First-principles data

compound & symmetry & case & method & remark & result & experimental value \\
\hline
HfTiGe2O8 & Pm & - & DFT (PBEsol) & - & mean separation ⟨d⟩ between titanium and its 5 closest neighbors 1.898 angstrom; mean separation ⟨d⟩ between germanium and its 5 closest neighbors 1.854 angstrom & - \\
K3NaSe2O6 & P-3 & - & HSE06@PBE & - & computed electronic band gap 5.74 eV & - \\
intermetallic In2Al5 & R-3m & (11-20) facet, 4.6 Å thick film & DFT (PBE) & - & work function 4.13 eV & - \\
orthorhombic IrSi & - & (100) facet, 5.5 Å thick film & DFT (PBEsol) & - & density of states N(E) averaged over approximately EF ± 0.2 eV 0.888 states/eV per atom & - \\
Bi2FeAlO6 (bismuth iron aluminum oxide) & R3 & - & mBJ & not the ground state & maximum spin magnetic moment on a single atom 4.126 μB & - \\
CrGaS2Br2 & Pmm2 & atomically thin sheet, 1 monolayer & DFT (PBEsol) & - & magnetization M 0.50 μB/atom & - \\
MgCdZn2S4 (magnesium cadmium zinc sulfide) & R3m & (11-20) facet, 3.9 Å thick film & vdW-DF-cx & doubtful: it includes the strain energy of another functional's geometry & surface energy 0.60 J/m² & - \\
PdNiSi2 & Pmn21 & (010) surface, 10.9 Å film & DFT (PBE) & - & work function 4.74 eV & - \\
CsRbCl2 & P4/mmm & (110) surface, 6.7 Å film & PBE+D3(BJ) & doubtful: it includes the strain energy of another functional's geometry & surface energy 0.16 J/m² & - \\
β-tin Si & I4_1/amd & - & GFN1-xTB (tight binding) & - & density of states N(E) averaged over approximately EF ± 0.4 eV 0.541 states/eV per atom & - \\
CdSnMoO6 (cadmium tin molybdenum oxide) & P312 & - & HSE06@PBE & - & computed min. direct gap 3.839 eV & - \\
Al2NP & P3m1 & - & r2SCAN+D3(BJ)-ATM & - & mean atomic volume 14.8 Å³/atom & - \\
CaZnC2O6 & R-3 & - & PBE+D3(BJ) & - & mean atomic volume 10.9 Å³/atom & - \\
4Hc-TaSe2 & - & atomically thin sheet, 4-layer & DFT-LDA & - & work function 5.69 eV & TaSe2 (P63/mmc): work function 5.5 eV (film, 4 layers, in-situ ultraviolet photoemission) \\
MoFeP & Pnma & - & DFT (PBEsol) & - & mean atomic volume 11.8 Å³/atom & - \\
AlSe & C2/m & sheet, 3 layers & rev-vdW-DF2 & - & ionization potential (IP) 5.15 eV & - \\
ordered Mg0.25Zn0.75O & Pm & N on the O site (site 3 of 4), 12.5% N doping & DFT (PBEsol) & - & cell parameter a 5.179 angstrom; b-axis lattice constant 3.262 angstrom; c-axis lattice parameter 5.629 angstrom; average nearest-neighbor distance at the 4-coordinate dopant site 1.964 angstrom; atomic volume change ΔΩ/Ω0 0.237 % & - \\
β-Sn3N4 & P6_3/m & (0001) facet, 3.5 Å thick film & DFT (PBE) & - & electron affinity (EA) 4.91 eV & - \\
ordered Ga0.5Al1.5S3 & R3 & - & vdW-DF-cx & - & computed widest band gap in the vicinity of the Fermi level 1.817 eV; computed energy separation between the highest filled and lowest empty states 1.817 eV & - \\
Cd4Se3S & P-43m & P substituting for S, 1 in 4 & BLYP+D3 & doubtful: it includes the strain energy of another functional's geometry & substitutional energy 2.25 eV & - \\
SrCuSb (strontium copper antimonide) & P6_3/mmc & Ge on the Sb site, 1 in every 8 substituted & r2SCAN meta-GGA & doubtful & substitutional energy 0.99 eV & - \\
GeS & R3m & neutral interstitial Cu, S-rich limit, 32-atom supercell & PET-OMAD-S (machine-learned potential) & - & energy of formation 0.97 eV & - \\
NaLiNb2O6 (sodium lithium niobium oxide) & R3 & neutral Nb vacancy defect (site 1 of 2), 40-atom supercell & DFT-LDA & - & avg. 1NN radial relaxation around the defect (+ outward, − inward) 0.225 angstrom; largest displacement magnitude among host-lattice atoms 0.881 angstrom & - \\
GaB3P4 & P-43m & - & MS2 & - & mean atomic volume 13.7 Å³/atom & - \\